Computed values

[DFT-r2SCAN] Ho3Pt [Pnma]: ρ = 10.69 g/cc, N(E_F) = 0.90 per eV per atom
[r²SCAN+rVV10] Ag2HgGeSe2S2 [C2]: ρ = 6.07 g/cc, signed distance to the hull of all other phases (positive above) = 19 meV/atom, atomization energy per atom = 3.09 eV per atom
[DFT-HSE06] perovskite CaHfO3: enthalpy of formation = -3.46 eV per atom [experimental value: formation enthalpy -433 kcal/mol (298 K)]
[r²SCAN+rVV10] Ag2Se (001) [Pnma] (remark: perhaps lowered by a distortion): surface energy per unit area = 0.58 J m-2
[DFT-r2SCAN] AgCuCdSnSe4 [I-4]: B_0 = 55 GPa
[r²SCAN+rVV10] HgAu2SiTeSe3 (010) [Cm]: surface energy per unit area = 0.35 J m-2
[Boltzmann equation in r²SCAN] M-type LuTaO4 [C2/c]: wave-like tunneling fraction of the lattice thermal conductivity at 300 K from the Boltzmann transport equation with r2SCAN = 6.81 %, lattice thermal conductivity anisotropy ratio κ_max/κ_min at 300 K (BTE, r2SCAN) = 1.60, lattice thermal conductivity along the least conductive direction at 300 K (r2SCAN) = 4.25 W m⁻¹ K⁻¹, mean relative phonon linewidth at 300 K (BTE, r2SCAN) = 2.25 %, direction-averaged lattice contribution to the thermal conductivity at 300 K from Boltzmann transport theory at the r2SCAN level = 5.76 W m⁻¹ K⁻¹
[DFT-HSE06] ordered Ga0.25Al0.75N [Pm]: theoretical E_g^dir = 4.93 eV [experimental value: Ga0.25Al0.75N (alloy, wurtzite, P63mc): band gap 5.25 eV (film, 300 K, deep-UV photoluminescence)]
[DFT-r2SCAN] TaIr8 [I4/mmm], (301) surface: work function Φ = 5.32 eV
[DFT-PBEsol] Li2ZrWO6 [R3]: minimum principal strain per unit electric field along the polar axis = -1.0 pC/N, k²_max (thickness-shear mode) = 21.5 %, largest transverse piezoelectric stress coefficient e31,f of a film clamped in plane = 2.34 C m⁻², highest thin-film figure of merit for energy harvesting (e31,f²/ε) = 14.7 GPa
[HSE06 with independent particles, at long wavelengths] ordered Mg0.5Zn0.5O [P3m1], wavelength: 589: HSE06 independent-particle refractive index in the long-wavelength limit = 1.74, zero-frequency IPA birefringence from the HSE06 band structure = 0.003
[isotropic Eliashberg theory in r²SCAN] PtAg3 [Pm-3m]: superconducting critical temperature T_c from the isotropic Eliashberg equations = 0.0 K